DFT results

According to PBE+D3(BJ), VSnS₂Se₂ [P3m1] has a DOS near E_F (about ±0.2 eV) of 0.390 states/eV per atom, a spin polarisation of the electronic states near the Fermi level of 74.65 % and a largest local magnetic moment (spin contribution) of 1.200 Bohr magnetons.
At the PBE level, La₂Cl₃Br₃ [Pm] ([010]–[001] shear strain: +3.6%) (remark: doubtful) shows a CBM effective mass of 6.71 mₑ.
At the PBEsol level, Ba₃ZrTi₂O₉ [Cmm2] ((100) biaxial strain, ε = +1.6%) shows a strain energy E_s of 5.554 meV/atom and a mean in-plane normal stress in the tension-positive convention of 4.236 GPa.
According to SevenNet-0 (machine-learned potential), alpha-silicon nitride [P31c] ((0001) biaxial strain, ε = -2.25%) has a strain energy E_s of 15.21 meV/atom and a mean in-plane normal stress in the tension-positive convention of -10.37 GPa.
According to SevenNet-l3i5 (machine-learned potential), HfZrFe₂Si₂ [P-62m] has a formation energy of -0.75 eV/atom.
At the PBE+D3 level, Al₃P₂As [C222] shows a computed minimum direct band gap of 1.594 eV.
According to PBE+D3(BJ), CuSnO₂ [Imma] (in the CdSnO₂ lattice) has an average nearest-neighbor distance of 2.078 Å and an average Cu-site bond length (4 nearest neighbors) of 2.010 Å.
According to r²SCAN+D3(BJ), Y₂Bi₂AsCl [P3m1] has a DOS near E_F (about ±0.4 eV) of 0.656 states/eV per atom.
According to PBEsol, SMoO₆ [P42₁2] has an orientationally averaged effective hole mass (harmonic average) of 0.489 mₑ.
At the PBEsol level, RuCo₂PtSi₈ [Pmmm] (P = 12 GPa) shows a DOS near E_F (about ±0.4 eV) of 0.293 states/eV per atom.
At the SCAN level, PtNiGe₂ [Pmc2₁] (+3.6% (001) biaxial strain, out-of-plane dimension fixed) shows a DOS near E_F (about ±0.2 eV) of 0.328 states/eV per atom.
According to GLLB-SC, alpha-cesium chloride [Pm-3m] ((111) biaxial strain, ε = -0.5%) has a computed minimum direct band gap of 9.316 eV. As measured, unstrained CsCl (CsCl type, Pm-3m) has a band gap of 8.3 eV (mostly low-temperature values).
At the r2SCAN level, cadmium pyroantimonate [C2/m] shows an average volume per atom of 15.6 Å3/atom.
At the PBEsol level, As2O5 [Fdd2] (+2.4% biaxial strain in the (100) plane) shows a longest As–X distance (X = first-shell neighbor) of 1.782 Å and a (100) out-of-plane strain of -1.789 %.
According to PET-OMAD-S (machine-learned potential), tungsten(VI) oxide [P4/nmm] has a Voigt–Reuss–Hill shear modulus of 94.73 GPa, a Young's modulus E in the Hill approximation of 240.3 GPa, an energy relative to the P6/mmm phase of -20.18 meV/atom, a Poisson's ratio from the Hill-averaged bulk and shear moduli of 0.268, a longitudinal wave velocity of the polycrystalline aggregate of 6.577 km s⁻¹ and a transverse acoustic velocity v_T in polycrystalline form of 3.700 km s⁻¹.
At the MACE-MPA-0 (machine-learned potential) level, RuCo3PtSi10 [Imm2] shows a formation energy of -0.44 eV/atom.
At the PBEsol level, GaAlP₂ [Pmc2₁] (ε_[001] = +1.2%, uniaxial) shows a longest P–X distance (X = first-shell neighbor) of 2.389 Å and a mean transverse normal strain of -0.227 %.
At the PBE level, Ag₂ZnO₄ [I4₁/amd] shows a computed minimum direct band gap of 0.722 eV.
At the GFN1-xTB (tight binding) level, WMo₃S₈ [Pmm2] (remark: doubtful: it relaxed to a cell whose proportions differ from the given one's by over 8%) shows an orientationally averaged effective hole mass (harmonic average) of 0.942 mₑ.
According to PBE, HfRuSi [F-43m] (in the VRuSi lattice) has a computed bandgap energy of 0.00 eV.
At the rev-vdW-DF2 level, tin monosulfide [P6₃mc] (remark: doubtful) shows an average volume per atom of 26.3 Å3/atom. Experimentally, SnS (Pnma) has a volume of 24.54 Å³/atom (diffraction).
According to MACE-MPA-0 (machine-learned potential), CdZn₃S₄ [P3m1] has an average volume per atom of 21.6 Å3/atom.
According to optB88-vdW, WReS₄ [P-6m2] (P = 3 GPa) has a magnetic moment of 0.00 Bohr magnetons per atom.
According to PBEsol, manganese(II) oxide [R-3m] has a computed bandgap energy of 0.88 eV. As measured, MnO (Fm-3m) has a band gap of 3.6 eV.
According to PBEsol+U, KCoO₂ [I-4] (+1.5% (001) biaxial strain, out-of-plane dimension fixed) has a computed bandgap energy of 1.18 eV.
According to PBEsol, Ta₃V₇Ge₆ [P-62m] ((10-10) biaxial strain, ε = +4.5%) has an average volume per atom of 15.3 Å3/atom.
At the PBE level, InGa3N4 [P3m1] (+0.5% biaxial strain in the (0001) plane) shows a strain energy E_s of 0.650 meV/atom and a mean in-plane normal stress in the tension-positive convention of 1.613 GPa.
According to r2SCAN, Nb4S3Se5 [P3m1] (+1.5% biaxial strain in the (0001) plane) has a computed bandgap energy of 0.00 eV.
At the PBE level, PtNiGeSi [P2₁/m] (ε_[100] = +3%, uniaxial) shows a unit cell dimension a of 5.538 Å, a unit-cell parameter b of 3.523 Å, a unit-cell edge length c of 6.052 Å, a calculated density of 9.973 g/cm3, an average nearest-neighbor distance of 2.393 Å and a shortest bond length from Ge to its first coordination sphere of 2.388 Å.
At the PBEsol level, TlCuSnN₂ [P-4m2] shows an average volume per atom of 17.6 Å3/atom.
According to PBEsol, Nb₂TiVO₈ [Pmmm] ((001) biaxial strain, ε = -1.5%) has a unit cell dimension a of 2.908 Å, a unit-cell parameter b of 6.540 Å, a unit-cell edge length c of 6.746 Å, a calculated density of 5.341 g/cm3, an average nearest-neighbor distance of 1.956 Å and a shortest bond length from Ti to its first coordination sphere of 1.948 Å.
At the rev-vdW-DF2 level, ReSSe [R3m] (in the HfSSe lattice) shows an average nearest-neighbor distance of 2.503 Å and an average Re-site bond length (6 nearest neighbors) of 2.522 Å.